When NbS (P63/mmc) is measured, the volume is 15.42 Å³/atom (diffraction). We ran LDA on NiAs-type NbS and found that its volume is 15.0 Å³ per atom.
We ran mBEEF on Ti4CuTe8 (F-43m) and found that its density of states within about 0.4 eV of the Fermi level is 0.648 states/eV per atom.
When Fr2AsOF5 (I4mm) (at 1.5 GPa) is calculated with HSE06 (remark: doubtful: two programs disagree under PBEsol), the shortest distance from As to its first shell of neighbours is 1.652 Å.
We ran HSE06 on SrPdBr6 (R-3) (+1% uniaxial strain along [1-100]) and found that its volume is 31.3 Å³ per atom.
When Ti6W5Al (Immm) (+3% uniaxial strain along [100], other dimensions held) is calculated with r²SCAN, the density of states within about 0.4 eV of the Fermi level is 1.071 states/eV per atom, the energy relative to the unstrained cell is 10.57 meV/atom and the uniaxial stress, positive in tension is 7.482 GPa.
We ran rev-vdW-DF2 on VH4 (Cccm) and found that its volume is 5.5 Å³ per atom.
In experiments on NiO (Fm-3m), the band gap is 4.2 eV (probably from optical gap). When NiO (R3m) is calculated with MVS, the theoretical band gap is 0.00 eV.
We ran PBEsol on VNbGe2 (P-6m2) (at 5 GPa) and found that its volume is 16.3 Å³ per atom.
We ran MACE-MPA-0 (machine-learned potential) on TiPt2CoGe2 (P-6m2) (remark: without LO-TO splitting) and found that its highest zone-center phonon is 222 cm⁻¹.
When Co2Pd2Cu (I4mm) is calculated with PBEsol, the lattice constant a is 2.640 Å, the lattice constant c is 17.71 Å, the density is 10.60 g/cm³ and the mean distance to the nearest neighbour is 2.497 Å.
When Be12Ti (I4/mmm) is calculated with PET-OMat-S (machine-learned potential), the formation energy is -0.18 eV per atom.
When LiLaTe2 (R-3m) is calculated with PBEsol, the elastic constant C13 is 21.87 GPa, the elastic constant C33 is 47.04 GPa, the elastic constant C44 is 14.96 GPa, the Poisson's ratio (Hill average) is 0.284, the longitudinal speed of sound in a polycrystal is 3.183 km/s and the transverse speed of sound in a polycrystal is 1.750 km/s.
When Ca3CdS4 (Pmmm) is calculated with PBEsol (remark: doubtful), the hole mass (harmonic mean over directions) is 0.698 m_e.
We ran vdW-DF-C09 on WPtS4 (P2/m) and found that its density of states within about 0.2 eV of the Fermi level is 0.455 states/eV per atom.
When HfNb2MoC4 (C2/m) (+0.75% uniaxial strain along [001]) is calculated with PBEsol, the theoretical band gap is 0.00 eV.
We ran EAM (force field) on FePd2Ni (I4/mmm) and found that its shear modulus (Hill average) is 49.06 GPa, its Young's modulus (Hill average) is 134.2 GPa, its elastic constant C11 is 213.1 GPa, its elastic constant C12 is 141.8 GPa, its elastic constant C13 is 156.6 GPa and its elastic constant C33 is 188.3 GPa.
When LiVSe2 (R3m) (+0.75% biaxial strain in the (0001) plane) is calculated with HSE06, the electron effective mass is 0.61 electron masses.
When hexagonal WO3 (P6/mmm) (+2.25% shear strain between [1-100] and [0001]) is calculated with AM05 (remark: doubtful), the hole mass (harmonic mean over directions) is 1.839 m_e.
We ran HSE06 on BaSr2Lu2O6 (I4/mmm) and found that its volume is 17.2 Å³ per atom.
When Ca4Cu8SiGeAs6 (I-42m) is calculated with PET-OMAD-S (machine-learned potential), the formation energy is -0.51 eV per atom.
We ran PBEsol on 4H-Ge (P63/mmc) (+4.5% shear strain between [0001] and [11-20]) and found that its theoretical band gap is 0.00 eV.
When cubic Laves phase UIr2 is calculated with PBEsol, the bulk modulus is 258 GPa.
When Eu2Ni3 (P-3m1) is calculated with PBEsol, the elastic constant C13 is 11.07 GPa, the elastic constant C33 is 37.13 GPa, the elastic constant C44 is 8.46 GPa, the largest spin moment on one atom is 6.742 μB and the Poisson's ratio (Hill average) is 0.272.
Experiment gives Sr2IrO4 (K2NiF4 type) a saturation moment per atom of 0.02 μB (in a saturating field, weak ferromagnetism of canted antiferromagnet, isothermal magnetisation). When Sr2IrO4 (P4/mmm) is calculated with PBEsol, the magnetic moment is 0.00 μB per atom.